| Crystal | Symmetry | System | Theory | Remark | Result | experiment |
|---|---|---|---|---|---|---|
| MgTe | P4$_2$/mnm | at 4 gigapascals | DFT (PBEsol) | - | volume 24.1 Å3/atom | MgTe (P63mc) at ambient pressure: volume 33.00 Å³/atom (diffraction) |
| Lu4SnC2P | P-6m2 | - | PET-OMat-S (machine-learned potential) | without LO-TO splitting | top zone-centre optical mode 495 cm⁻¹ | - |
| In3Ga2As4Sb | R3m | -1% biaxial strain in the (0001) plane | r²SCAN+D3(BJ)-ATM | - | theoretical E$_{gap}$ 0.00 eV | - |
| BaIn2Ga2 | I4/mmm | at 6 GPa | MS1 | - | theoretical E$_{gap}$ 0.00 eV | - |
| TiSi$_2$O$_6$ | P$\bar{3}$1m | - | vdW-DF2 | - | heat of formation -2.92 eV per atom | - |
| IrAl$_5$ | Pmmm | (010) in-plane biaxial strain of +2.4%, no out-of-plane cell relaxation | optB88-vdW | - | density of states N(E) averaged over approximately E$_F$ ± 0.2 eV 0.368 states/eV per atom | - |
| orthorhombic LaScO$_3$ | - | +0.8% isotropic strain within the (001) plane | r2SCAN meta-GGA | - | volume 13.4 Å3/atom | unstrained LaScO3 (Pnma): volume 13.31 Å³/atom (diffraction) |
| KRbNaInF$_6$ | F$\bar{4}$3m | - | HSE06 hybrid DFT | - | ω$_{max}$(Γ) of the simulation cell 516.9 cm⁻¹ | - |
| ZnTe | P6$_4$22 | ε_[0001] = +0.75%, uniaxial | Stillinger-Weber (force field) | doubtful: it relaxed to a cell whose proportions differ from the given one's by over 8% | lowest Γ-point phonon frequency excluding acoustic modes (imaginary reported as negative) 56.81 cm⁻¹ | - |
| V2CuAgO4 | #187 | - | HSE06 hybrid DFT | doubtful: it relaxed to a cell whose proportions differ from the given one's by over 8% | theoretical E$_{gap}$ 1.88 eV | - |
| RbZnAs | P4/nmm | - | DFT-LDA | - | heat of formation -0.43 eV per atom | - |
| MgCaO$_2$ | R$\bar{3}$m | (0001) in-plane biaxial strain of -2.4%, no out-of-plane cell relaxation | rigid-ion Morse (force field) | - | strain energy 13.72 meV per atom; average in-plane normal stress (+ tensile, − compressive) -8.387 GPa | - |
| In4GaAs3Sb2 | Cm | - | HSE06 hybrid DFT | doubtful: it includes the strain energy of another functional's geometry | heat of formation -0.29 eV per atom | - |
| ScAlPAs | P3m1 | - | r2SCAN meta-GGA | - | volume 24.4 Å3/atom | - |
| In$_2$Se$_5$S | P1 | - | r²SCAN+D3(BJ) | - | volume 28.0 Å3/atom | - |
| NaBa4AuC2O10 | I-42m | at 12 GPa | MACE-MPA-0 (machine-learned potential) | - | volume 13.8 Å3/atom | - |
| ZnB2O4 | No. 66 | - | r2SCAN meta-GGA | doubtful | harmonic average of the effective mass of holes over crystal directions 4.666 mₑ | - |
| 3R-MoSe2 | R3m | - | DFT-LDA | - | volume 19.4 Å3/atom | - |
| Zn$_3$STe$_2$ | Cc | - | GW (G₀W₀@r²SCAN) | - | theoretical E$_{gap}$ 2.48 eV | - |
| ZrSeTe | C2/m | ε_[100] = -0.8%, uniaxial | DFT-LDA | - | theoretical E$_{gap}$ 0.00 eV | - |
| CdI2-type SiS$_2$ | - | shear strain of +1.2% between the [11$\bar{2}$0] and [0001] directions | DFT-LDA | - | theoretical lowest direct band-gap energy E$_{dir}$ 1.835 eV | - |
| NbMoSe3Te | P3m1 | - | rVV10 | - | volume 23.3 Å3/atom | - |
| FeIr7 | Fm-3m | - | r2SCAN meta-GGA | not the ground state | calculated density 20.68 g/cm³; average nearest-neighbor distance 2.709 Å; lattice parameter a 7.664 Å; mean distance d$_{avg}$ of the 12 nearest atoms from the Fe site 2.709 Å | - |
| TiNb | Imma | - | r2SCAN meta-GGA | - | volume 17.5 Å3/atom | - |